Simulation summary

Within GW (G0W0@PBE), cubic boron arsenide (F-43m) ((001) in-plane biaxial strain of +2.4%) is found to have a calculated smallest direct gap of 3.682 eV. When unstrained BAs (zinc blende, F-43m) is measured, the smallest direct gap is 4.12 eV (300 K, spectroscopic ellipsometry).
marcasite FeS2 (Pnnm) was studied in HSE06, where its calculated smallest direct gap equals 2.740 eV.